DFT results

When TaMoN2 (space group P-3m1) is calculated with SevenNet-l3i5 (machine-learned potential), the lowest optical phonon at the zone centre (negative if imaginary) is 39.51 cm⁻¹.
When Cd2SSe (space group Cm) (Cm ordering, 44% unlike pairs) is calculated with r²SCAN, the volume is 27.2 Å³ per atom.
When Ge2BiSb3Se8 (space group R3m) is calculated with TPSS (remark: doubtful: it includes the strain energy of another functional's geometry), the energy of formation is -0.28 eV per atom.
We ran PBE+D3(BJ) on TaVSe5 (space group Pm) and found that its lattice constant a is 6.391 Å, its lattice constant b is 3.758 Å, its lattice constant c is 8.451 Å, its density is 5.433 g/cm³, its mean distance to the nearest neighbour is 2.317 Å and its β of the conventional cell is 109.3 °.
When EuZnSiSe4 (space group Ama2) (-0.5% biaxial strain in the (010) plane) is calculated with LDA, the largest spin moment on one atom is 6.622 μB, the energy relative to the unstrained cell is 0.325 meV/atom and the mean in-plane stress, positive in tension is -0.376 GPa.
When AlNO4 (space group P3_121) is calculated with r²SCAN (remark: doubtful), the hole mass (harmonic mean over directions) is 6.771 m_e.
We ran PET-MAD-S 1.6 (machine-learned potential) on SnSiO4 (space group Cmmm) (ε_biax = -1.5% in the (001) plane) and found that its lowest optical phonon at the zone centre (negative if imaginary) is 145.2 cm⁻¹.
When FeTi2S4 (space group C2/m) (ε_biax = +1% in the (001) plane) is calculated with SevenNet-0 (machine-learned potential), the volume is 15.9 Å³ per atom.
Measurements on unstrained YIr2 (Fd-3m) find a band gap of 0 eV (a metal, no gap). We ran vdW-DF on C15 YIr2 (space group Fd-3m) (ε_biax = -1% in the (001) plane) and found that its calculated band gap is 0.00 eV.
When CrNbS4 (space group P-6m2) ((0001) biaxial strain, ε∥ = +1%, ε⊥ = 0) is calculated with PBE (remark: doubtful), the calculated band gap is 0.00 eV.
We ran r²SCAN on Pt2Re2S7Se (space group P3m1) and found that its density of states within about 0.4 eV of the Fermi level is 0.665 states/eV per atom, its spin polarisation near the Fermi level is 11.44 % and its largest spin moment on one atom is 0.546 μB.
We ran LDA on TiSiO4 (titanium orthosilicate) (space group Pmc2_1) (remark: doubtful) and found that its mean electron mass is 2.19 electron masses.
We ran PBEsol on Li2CuAlAs2 (space group R3m) and found that its calculated band gap is 0.00 eV.
We ran PW91 on K5AgSe3 (space group P-62m) (remark: doubtful) and found that its hole mass (harmonic mean over directions) is 4.071 m_e.
We ran GFN1-xTB (tight binding) on SnGe9 (space group Imm2) and found that its volume is 25.0 Å³ per atom.
When TaWTi6C8 (space group P2/m) (-1.5% axial strain in the [010] direction) is calculated with MACE-MPA-0 (machine-learned potential), the energy relative to the unstrained cell is 3.596 meV/atom and the uniaxial stress, positive in tension is -7.512 GPa.
We ran LDA on ScInN2 (space group P4/mmm) and found that its elastic constant C33 is 321.0 GPa and its elastic constant C44 is 133.3 GPa.
We ran PBEsol on Sr2ZrTiO6 (space group I4/m) and found that its volume is 12.8 Å³ per atom.
When TiSnSi2O8 (space group C2) is calculated with MACE-MPA-0+D3(BJ) (machine-learned potential) (remark: without LO-TO splitting), the top optical phonon is 1026 cm⁻¹.
We ran LDA on Ag3Bi (space group Pm-3m) and found that its bulk modulus is 104 GPa.
We ran PBEsol on Al3P2As (space group P3m1) and found that its mean electron mass is 0.32 electron masses.
When Ir2Ni2SiGe3 (space group Pm) (ε_biax = +2% in the (001) plane) is calculated with PET-OMAD-S (machine-learned potential), the energy relative to the unstrained cell is 8.184 meV/atom and the mean in-plane stress, positive in tension is 4.576 GPa.
We ran PBE on Na3AsSe4 (space group P-42_1c) and found that its lattice constant a is 7.431 Å, its lattice constant c is 7.476 Å, its density is 3.699 g/cm³ and its mean distance to the nearest neighbour is 2.614 Å.
When InGa2As3 (space group I-4m2) is calculated with PBEsol, the lattice constant a is 4.096 Å, the lattice constant c is 17.51 Å, the density is 5.415 g/cm³ and the mean distance to the nearest neighbour is 2.492 Å.
When HfNb (space group Pm-3m) is calculated with PET-OMat-S (machine-learned potential), the energy relative to the CuPt type structure is -80.66 meV/atom.
When HfSi2GeO8 (space group Cm) is calculated with LDA, the mean electron mass is 0.53 electron masses.
We ran r²SCAN on Hf3WGe3Si5 (space group P2) and found that its volume is 15.8 Å³ per atom.
We ran PBE on RhCo2 (space group P-6m2) (ε = +2% along [0001], all other strain components zero) and found that its net moment is 1.39 μB per atom.
When TaNbO5 (space group Pm) (+2% axial strain in the [001] direction) is calculated with PBEsol, the calculated band gap is 2.06 eV.
Experiment gives ZrGeO4 (I41/a) a volume of 10.41 Å³/atom (diffraction). We ran PET-MAD-S 1.6 (machine-learned potential) on ZrGeO4 (space group I41/a) and found that its volume is 10.5 Å³ per atom.
We ran PBEsol on MgPbO2 (space group Amm2) (-1% biaxial strain in the (010) plane) and found that its volume is 13.9 Å³ per atom.
We ran PBE0 on ScGaAlN3 (space group P3m1) and found that its calculated band gap is 3.30 eV.